Computed values

At the DFT (r2SCAN) level, Au1 F5 Pd1 in #2 shows an average volume per atom of 15.1 Å^3/atom. At the DFT (r2SCAN) level, Li2TiVO4 in P-1 shows an average volume per atom of 8.6 Å^3/atom. At the r2SCAN+rVV10 level, Cd3 I3 Sb1 in #25 shows an average volume per atom of 38.9 Å^3/atom. According to r2SCAN+U, F6 Li1 Mn1 W1 in #113 has an average volume per atom of 12.6 Å^3/atom. At the DFT (r2SCAN) level, As2 Nb1 Ni1 in #62 shows an average volume per atom of 15.4 Å^3/atom. In the lab, it shows a volume of 15.42 Å³/atom (diffraction). At the DFT (r2SCAN) level, Mn6 Ni1 Si1 Ti4 in #164 shows an average volume per atom of 14.3 Å^3/atom. At the DFT (PBE) level, Mn2 S7 in #5 shows an average volume per atom of 27.4 Å^3/atom. At the DFT (r2SCAN) level, Hg1 Sn1 Te4 Tl2 in #121 shows an average volume per atom of 33.9 Å^3/atom. Experimentally, Hg1 Sn1 Te4 Tl2 (I-42m) has a volume of 31.54 Å³/atom (175 K, diffraction). According to r2SCAN+D4, As1 F1 O4 Te1 in #85 has an average volume per atom of 14.4 Å^3/atom. At the DFT (r2SCAN) level, Ag3 O1 Y1 in #129 shows an average volume per atom of 18.6 Å^3/atom. At the DFT (PBE) level, B2 Na2 S5 in #63 shows an average volume per atom of 26.3 Å^3/atom. In the lab, B2 Na2 S5 (Pnma) shows a volume of 21.45 Å³/atom (diffraction). At the r2SCAN+rVV10 level, Br1 Cl4 Rb2 Sb1 in #8 shows an average volume per atom of 31.7 Å^3/atom. At the DFT (r2SCAN) level, Eu2 Pd2 Rh1 Si3 in #38 shows an average volume per atom of 18.8 Å^3/atom. According to DFT (r2SCAN), Sc3Zr5Co4Si8 in Pm has an average volume per atom of 16.1 Å^3/atom. According to DFT (r2SCAN), As4 Cd3 Li6 in #25 has an average volume per atom of 18.8 Å^3/atom. According to DFT (r2SCAN), CsH (cesium hydride) in #87 has an average volume per atom of 39.2 Å^3/atom. In the lab, CsH (Fm-3m) shows a volume of 32.40 Å³/atom (diffraction).